Calculated properties

Compound	Symmetry	Case	Theory	Result	measured
chalcopyrite CdSiAs2	I-42d	-	HSEsol	theoretical VBM–CBM gap 1.5 eV	band gap = 1.6 eV
LaIr2B2	Fddd	-	r2SCAN, with independent particles	imaginary refractive index k of the film at 193 nm 1.87; n (film, λ = 193 nm) 2.19; thickness giving an optical density (OD) of 3 at a wavelength of 193 nm 56 nm	-
triclinic La3InTe6	P-1	-	r2SCAN+rVV10	E_form -1.5 eV per atom	-
monoclinic Sr2TaN3	C2/c	-	r2SCAN with the gap of HSE06, with independent particles	imaginary refractive index k of the film at 365 nm 0.02; n (film, λ = 365 nm) 2.80	-
tetragonal MgAl	P4/mmm	-	r2SCAN+rVV10	E_form 0.0 eV per atom	-
tetragonal Al2SiSe	I-42d	-	DFT-r2SCAN	theoretical VBM–CBM gap 1.4 eV	-
AgAu7	Fm-3m	-	DFT-r2SCAN	crystal density 17.65 g cm⁻³; energy relative to competing phases 1 meV/atom; cohesive energy (E_coh) 3.38 eV per atom; Fermi-level density of states 0.26 per eV per atom	-
chalcopyrite MgSiAs2	I-42d	-	evGW0	theoretical VBM–CBM gap 2.1 eV	band gap = 1.83 eV
orthorhombic Hf3O3N2	Cmcm	-	DFT-HSE06	phonon thermal conductivity in the direction of highest conductivity at 300 K from HSE06 Boltzmann transport calculations 18.39 W/(m·K)	-
rhombohedral Nb2Co3Ga2	R3m	-	DFT-PBEsol	cell volume per atom 14 Å³/atom	-
YAlTeO6	P-31c	-	a fit to the RPA's screening (on r2SCAN's bands)	inverse screening length μ 1.43 Å⁻¹	-
full-Heusler Co2TiSi	-	-	DFT-r2SCAN	second-largest principal plasma energy ħω_p as a fraction of the largest 1; α_sol (flat surface) 55 %; light transmittance τ_v of a layer of thickness 10 nm under daylight illumination 25 %; localised surface plasmon Q factor (−ε_1/ε_2) for 633 nm light 0.00; reflectance R at λ = 633 nm 43 %; ΔR between polarizations at 633 nm 0 points	-
orthorhombic BaB2Se6	Cmce	-	r2SCAN+rVV10	crystal density 4.71 g cm⁻³; energy relative to competing phases 5 meV/atom; cohesive energy (E_coh) 4.14 eV per atom	-
V5Ru2Os	I4/mmm	(112) surface	r2SCAN+rVV10	electron work function 4.3 eV	-
cubic AlZr3N4 (310)	Pm-3m	-	DFT-r2SCAN	surface energy per unit area 1.4 J/m^2	-
MnWO4	P2/c	-	PBEsol+DMFT at 600 K with no U on the anions, paramagnetic, at long wavelengths	n(ω→0) from DMFT 2.387	refractive index = 2.22 (huebnerite, at 589 nm)